First-principles data

Task: estimate the optB86b-vdW result for an atomically thin sheet of Se₃Zr (-0.8% biaxial strain in its plane).
Answer: ionization energy 5.31 eV

Q: What does HSE06@PBE give for m-O₂Zr (+2.25% biaxial strain in the (001) plane)?
A: The computed band gap is 5.47 eV.
In the lab, unstrained O2Zr (P21/c) shows a band gap of 5.5 eV.